Calculated properties

## orthorhombic Mg2Hg3S2Te3 (Imm2), P = 6 GPa
r2SCAN meta-GGA results
average volume per atom: 22.8 Å^3/atom

## triclinic ZrTi3B2 (P1), P1 ordered phase, 46% dissimilar pairs
PET-OMat-S (machine-learned potential) results
average volume per atom: 14.1 Å^3/atom

## monoclinic Sr2Ca4SeTe5 (C2/m), -2% uniaxial deformation along [010]
PET-OMat-S (machine-learned potential) results
average volume per atom: 33.1 Å^3/atom

## monoclinic KFeSe2 (C2/c)
GGA-PBEsol results
average volume per atom: 25.6 Å^3/atom

## orthorhombic Na2InGaTe4 (Amm2)
r2SCAN meta-GGA results
average volume per atom: 36.1 Å^3/atom

## trigonal SnPt4S3Se7 (P3m1), -1.5% equibiaxial strain in (0001)
rev-vdW-DF2 results
average volume per atom: 20.8 Å^3/atom

## Tl2MnSnTe4 (I-42m)
r2SCAN meta-GGA results
average volume per atom: 33.3 Å^3/atom
lab value: volume = 31.72 Å³/atom (175 K, diffraction)

## Ga2TeS (P4/mmm)
r2SCAN meta-GGA results
average volume per atom: 21.7 Å^3/atom

## orthorhombic Nb4Ag (Fmmm)
r2SCAN meta-GGA results
average volume per atom: 17.8 Å^3/atom

## tetragonal Ag7Cu (I4/mmm)
EAM (force field) results
average volume per atom: 16.6 Å^3/atom

## hexagonal Co6TiSi4 (P-6m2)
GGA-PBEsol results
average volume per atom: 11.3 Å^3/atom

## CdIn2O4 (P-42m)
rSCAN results
average volume per atom: 17.5 Å^3/atom
lab value: CdIn2O4 (Fd-3m): volume = 13.75 Å³/atom (diffraction)

## orthorhombic Au3B2 (Imma)
r2SCAN meta-GGA results
average volume per atom: 14.4 Å^3/atom

## cubic ErOs2 (Fd-3m)
PET-OMat-S (machine-learned potential) results
average volume per atom: 17.9 Å^3/atom

## tetragonal FeRh4AuGa2 (P4/mmm)
GGA-PBEsol results
average volume per atom: 13.9 Å^3/atom

## orthorhombic MoRu4Co3 (Cmm2), P = 3 GPa
PET-OMat-S (machine-learned potential) results
average volume per atom: 12.7 Å^3/atom

## CaTi2O4-type magnesium aluminum oxide, +3.6% equibiaxial strain in (001)
GGA-PBEsol results
average volume per atom: 9.1 Å^3/atom
lab value: unstrained MgAl2O4 (Fd-3m): volume = 9.87 Å³/atom (diffraction)

## orthorhombic In3GaAs2Sb2 (Pmm2), -0.5% uniaxial deformation along [010]
GGA-PBEsol results
average volume per atom: 29.7 Å^3/atom

## tetragonal Hg2SnSiP4 (I-4)
HSE06 hybrid DFT results
average volume per atom: 23.2 Å^3/atom

## orthorhombic SrRuSe3 (Pnma)
r2SCAN meta-GGA results
average volume per atom: 22.5 Å^3/atom

## monoclinic YNbSe4 (C2/c), +1.5% equibiaxial strain in (100)
GGA-PBEsol results
average volume per atom: 24.3 Å^3/atom

## β-Al2TiO5 (Cmcm), -1.2% biaxial strain in the (001) plane
r2SCAN meta-GGA results
average volume per atom: 10.0 Å^3/atom

## CeNF (R-3m)
HSE06 hybrid DFT results
average volume per atom: 14.2 Å^3/atom

## tetragonal barium tungstate (BaWO4) (I41/amd)
WC results
average volume per atom: 19.1 Å^3/atom

## rhombohedral ZrTiSnS6 (R3)
r2SCAN+D3(BJ) results
average volume per atom: 21.8 Å^3/atom

## trigonal Ta4Nb5 (P-3m1)
GGA-PBEsol results
average volume per atom: 17.6 Å^3/atom

## Ca5B3O9F (Cm)
r2SCAN meta-GGA results
average volume per atom: 12.7 Å^3/atom
lab value: volume = 12.59 Å³/atom (diffraction)

## Lu2C (P-3m1)
r2SCAN meta-GGA results
average volume per atom: 20.9 Å^3/atom

## tetragonal In4GaN4As (I-4m2)
GGA-PBEsol results
average volume per atom: 16.6 Å^3/atom

## rhombohedral Ti7Mo6 (R-3m)
MACE-MPA-0 (machine-learned potential) results
average volume per atom: 16.9 Å^3/atom

## trigonal KLiVF6 (P312)
CHGNet 0.3.0 (machine-learned potential) results
average volume per atom: 14.1 Å^3/atom

## cubic MgYCu4 (F-43m)
PET-MAD-S 1.6 (machine-learned potential) results
average volume per atom: 15.3 Å^3/atom